DFT results

Experimentally, CeTe3 (Cmcm) has b = 26.02 Å (single crystal, X-ray diffraction, on the paper's own axes). When CeTe3 (cerium telluride) (Cmcm) is calculated with revPBE+D3, the unit-cell edge length a is 4.342 Å, the cell length b is 24.597 Å and the cell parameter along the c axis is 4.350 Å.

When TaSi2 (P6422) is measured, a = 4.784, c = 6.57 Å (hexagonal). When C40 TaSi2 (P6422) is calculated with vdW-DF2, the unit-cell edge length a is 4.921 Å and the cell parameter along the c axis is 6.672 Å.

We ran PBE+D3 on Cs2In2(Te4O10)(TeO3)2 (P-1) and found that its ΔHf is -1.31 eV atom⁻¹.

In experiments on Ti2GeC (P63/mmc), the Debye temperature is 728 K (211 MAX phase, from elastic constants). We ran revTPSS on MAX-phase Ti2GeC and found that its longitudinal wave velocity vl is 7.54 km s⁻¹, its transverse speed of sound is 4.54 km s⁻¹ and its θD is 633 K.

When K2AgIn3Se6 (C2/c) is calculated with B3LYP, the computed smallest direct gap is 2.19 eV.

In the lab, RbY(TeO3)2 (Pnma) shows a volume of 17.90 Å³/atom (298 K, diffraction). When RbY(TeO3)2 (Pnma) is calculated with MS2, the mean atomic volume is 18.2 Å^3/atom.

As measured, FeP4 (C2221) has a volume of 14.13 Å³/atom (diffraction). When alpha-FeP4 is calculated with r²SCAN, the mean atomic volume is 14.4 Å^3/atom.

When stannite Cu2CdSnSe4 is calculated with r²SCAN, the ΔHf is -0.45 eV atom⁻¹.